{"formula": "PtAuSb2", "sg": "P-3m1", "xc": "WC", "calculated band gap [eV]": 0.00}
{"formula": "RhCoAl2", "sg": "P4/mmm", "case": "P4/mmm order with 33% unlike pairs", "xc": "PBEsol", "calculated band gap [eV]": 0.00}
{"formula": "Li5BiO5", "sg": "C2/m", "xc": "mBJ", "calculated band gap [eV]": 2.87}
{"formula": "TiMoCo", "sg": "P3m1", "xc": "PBEsol", "calculated band gap [eV]": 0.00}
{"formula": "MoReS2Te2", "sg": "Cm", "case": "[001]–[010] shear strain: +2.4%", "xc": "HSE06+D3(BJ)", "calculated band gap [eV]": 0.00}
{"formula": "Cd3Zn2Te4Se", "sg": "Cm", "xc": "revM06", "calculated band gap [eV]": 2.88}
{"formula": "LiNaBi2Se4", "sg": "P2/m", "xc": "GW (G0W0@r²SCAN)", "calculated band gap [eV]": 1.79}
{"formula": "C5H6IN3O2", "sg": "P2_12_12_1", "case": "at 0.5 GPa", "observed": "C5H6IN3O2 (P212121) at ambient pressure: optical gap = 2.53 eV (UV-Vis transmission cutoff)", "xc": "HSE06+D3(BJ)", "calculated band gap [eV]": 2.57}
{"formula": "HfRuGe", "sg": "Pnma", "case": "under biaxial strain of -0.5% in the (100) plane", "xc": "PBEsol", "calculated band gap [eV]": 0.00}
{"formula": "lithium rubidium molybdate (RbLiMoO4)", "sg": "P31c", "xc": "HSE06", "calculated band gap [eV]": 6.21}
{"formula": "C2N2Te", "sg": "Cmce", "xc": "PBEsol0", "calculated band gap [eV]": 4.93}
{"formula": "Sc3HfCd4", "sg": "P4/mmm", "case": "on the lattice of Sc3HfZn4", "xc": "HSE03+SOC", "calculated band gap [eV]": 0.00}
{"formula": "PoCl2", "sg": "P4/mmm", "case": "started as P4/mmm", "xc": "HSE06", "calculated band gap [eV]": 0.00}
{"formula": "Hf2ZrGeO8", "sg": "P-42m", "xc": "PBEsol", "calculated band gap [eV]": 3.95}
{"formula": "M'-type erbium orthotantalate", "case": "same cell size and shape as ScTaO4", "xc": "HSE06", "calculated band gap [eV]": 5.77}
{"formula": "TiHf2TaO8", "sg": "C222", "xc": "PBEsol", "remark": "not the ground state", "calculated band gap [eV]": 0.00}
{"formula": "C8H6Cl4", "sg": "P-1", "xc": "PBE0", "calculated band gap [eV]": 5.04}
{"formula": "Cs4Ca2Cl4IBr3", "sg": "Amm2", "xc": "PBEsol", "calculated band gap [eV]": 4.41}
{"formula": "Ga2Al4AsSb5", "sg": "Pmm2", "xc": "optB88-vdW", "calculated band gap [eV]": 0.65}
{"formula": "ordered BeCl1.5I0.5", "sg": "Cm", "xc": "r²SCAN+D3(BJ)", "calculated band gap [eV]": 5.93}
{"formula": "PdCu15", "sg": "P-6m2", "xc": "HSE06", "calculated band gap [eV]": 0.00}
{"formula": "chalcopyrite copper indium ditelluride", "case": "under biaxial strain of +2% in the (001) plane", "observed": "unstrained CuInTe2 (I-42d): band gap = 1.06 eV", "xc": "PBEsol", "calculated band gap [eV]": 0.00}
{"formula": "Sc2RuPt", "sg": "Fm-3m", "xc": "OFR2", "calculated band gap [eV]": 0.00}
{"formula": "LiSnAs", "sg": "R-3m", "xc": "HSE06", "calculated band gap [eV]": 0.00}
{"formula": "TiIr", "sg": "P4/mmm", "case": "-1.6% uniaxial strain along [110]", "observed": "unstrained TiIr (phase not stated): band gap = 0 eV (a metal, no gap)", "xc": "HSE06", "calculated band gap [eV]": 0.00}
{"formula": "YRhH6", "sg": "R-3m", "xc": "DD-RSH-CAM", "calculated band gap [eV]": 1.96}
{"formula": "B2PAs", "sg": "R3m", "case": "under biaxial strain of +1.2% in the (10-10) plane", "xc": "evGW@r²SCAN", "calculated band gap [eV]": 1.68}
{"formula": "CsCl-type lanthanum monoantimonide", "sg": "Pm-3m", "observed": "LaSb (NaCl type, Fm-3m): band gap = 0 eV (a metal, no gap)", "xc": "rev-vdW-DF2", "calculated band gap [eV]": 0.00}
{"formula": "AuIn2", "sg": "Pnma", "case": "under biaxial strain of -1.6% in the (100) plane", "observed": "unstrained AuIn2 (Fm-3m): band gap = 0 eV (a metal, no gap)", "xc": "AM05", "calculated band gap [eV]": 0.00}
{"formula": "wurtzite AlAs", "sg": "P63mc", "observed": "AlAs (zincblende, F-43m): band gap = 2.15 eV (300 K, indirect, excitonic gap, photoluminescence)", "xc": "AM05", "calculated band gap [eV]": 1.68}
{"formula": "Ga2PN", "sg": "Pmc21", "xc": "HSE06", "calculated band gap [eV]": 0.99}
{"formula": "Sr3V2Se7", "sg": "I4/mmm", "xc": "BEEF-vdW", "calculated band gap [eV]": 0.00}